Simulation summary

- Na3O3SV (R3c, no. 161), N incorporated on the S sublattice, 1 in every 4 substituted: DFT-r2SCAN lattice constant a 8.468 Å, lattice constant c 11.98 Å, mean distance from the doped site to its nearest neighbour 1.802 Å, change in volume per atom -1.961 %
- GaIn6P6Sn (R3, no. 146), distant dopant pair: DFT-r2SCAN lattice constant a 11.06 Å, lattice constant c 20.73 Å, shortest distance between the two Sn atoms 7.260 Å
- NbSe2Cl2 (P-1): r²SCAN+D3(BJ) lattice constant a 6.347 Å, lattice constant b 6.539 Å, lattice constant c 7.292 Å [measured: a = 6.35, b = 6.538, c = 7.261 Å (diffraction structure determination, on the paper's own axes)]
- AuCu2 (I4/mmm, no. 139): DFT-r2SCAN lattice constant a 3.084 Å, lattice constant c 8.540 Å, density 13.25 g/cm³, mean distance to the nearest neighbour 2.555 Å, shortest distance between two atoms 2.503 Å
- Cu2Hf3In2Se8 (P-1, no. 2), As incorporated on the Se sublattice (site 3 of 4), 1 in every 16 substituted: DFT-PBEsol lattice constant a 3.741 Å, lattice constant b 7.280 Å, lattice constant c 13.10 Å, mean distance from the doped site to its 3 nearest neighbours 2.587 Å, change in volume per atom -0.843 %
- O12SrW4 (Im-3m, no. 229): DFT-r2SCAN lattice constant a 7.683 Å
- O2Ti-II (Pbcn, no. 60), Ag incorporated on the Ti sublattice, 25% Ag doping: DFT-r2SCAN lattice constant a 4.577 Å, lattice constant b 5.604 Å, lattice constant c 4.973 Å, mean distance from the doped site to its 6 nearest neighbours 2.070 Å, change in volume per atom 3.988 %
- Li8N2Te (I41md, no. 109), P incorporated on the Te sublattice, 1 in every 4 substituted: DFT-r2SCAN lattice constant a 7.099 Å, lattice constant c 10.09 Å, mean distance from the doped site to its 12 nearest neighbours 2.814 Å, change in volume per atom -2.834 %